Computed values

compound & symmetry & system & method & remark & result & expt. \\
\hline
AlB2-type zirconium diboride & - & - & LDA & - & mean density of states in a window of roughly ±0.2 eV centred on E_F 0.101 states/eV per atom; arithmetic mean of the Voigt and Reuss shear moduli 250.5 GPa; Young's modulus (Voigt–Reuss–Hill average) 569.3 GPa; C11 605.1 GPa; C12 60.58 GPa; C13 137.2 GPa & shear modulus = 225 GPa (ceramic), Young's modulus = 450 GPa (ceramic), C11 = 568 GPa (hexagonal), C12 = 56.9 GPa (single crystal, 300 K), C13 = 120.5 GPa (single crystal, 300 K) \\
hexagonal close-packed zirconium & - & - & PBEsol & doubtful & dimensionless electron–phonon coupling λ_el-ph 0.744 & electron–phonon coupling constant = 0.41 (hcp, by McMillan's formula, Coulomb pseudopotential taken as 0.13) \\
diniobium carbide (Nb2C) & P-3m1, #164 & under 3 GPa & WC & - & mean density of states in a window of roughly ±0.2 eV centred on E_F 0.478 states/eV per atom; mean Fermi velocity ⟨v_F⟩ 3.093 10⁵ m/s & - \\
Ti2RuCu & P4mm & - & PET-OMAD-S (machine-learned potential) & - & cell volume per atom 14.0 Å^3/atom & - \\
MoZr2N & P63/mmc, #194 & - & TPSS & - & calculated VBM–CBM gap 0.00 eV & - \\
diplatinum silicide (Pt2Si) & I4/mmm, #139 & - & r²SCAN & - & cell volume per atom 15.4 Å^3/atom & volume = 15.49 Å³/atom (diffraction) \\
wurtzite zinc oxide & P63mc, #186 & biaxially strained by +2.25% in the (0001) plane, cell otherwise fixed & PBEsol & - & average electron effective mass 0.13 m0 & unstrained ZnO (wurtzite, P63mc): electron mass = 0.29 m_e (polaron mass, cyclotron resonance) \\
AlSb & F-43m & +4.5% biaxial strain in the (001) plane & PET-OMat-S (machine-learned potential) & - & cell volume per atom 31.5 Å^3/atom & unstrained AlSb (F-43m): volume = 28.86 Å³/atom (diffraction) \\
zinc blende cadmium sulphide & - & (111) biaxial strain, ε = -0.75% & PBEsol & - & direction-averaged hole mass m_h (harmonic mean) 0.269 m0; arithmetic mean of the Voigt and Reuss shear moduli 17.14 GPa; Young's modulus (Voigt–Reuss–Hill average) 47.18 GPa; E_strained − E_unstrained 0.886 meV atom⁻¹; average in-plane stress (σ_xx + σ_yy)/2 (tensile > 0) -0.730 GPa & unstrained CdS (P63mc): Young's modulus = 45 GPa; unstrained CdS (hexagonal, P63mc): shear modulus = 15 GPa (polycrystal, 293 K); unstrained CdS (wurtzite, zincblende): hole mass = 0.8 m_e (300 K) \\
YCuAs2 & P4/nmm & - & PET-OMAD-S (machine-learned potential) & without LO-TO splitting & highest-frequency Γ mode without LO–TO splitting 217 cm⁻¹ & - \\
rock salt yttrium antimonide & Fm-3m, #225 & in the LaSb lattice & PBEsol & - & calculated VBM–CBM gap 0.00 eV & - \\
AgCuTi2 & P4/mmm, #123 & - & r²SCAN & doubtful & dimensionless electron–phonon coupling λ_el-ph 0.767 & - \\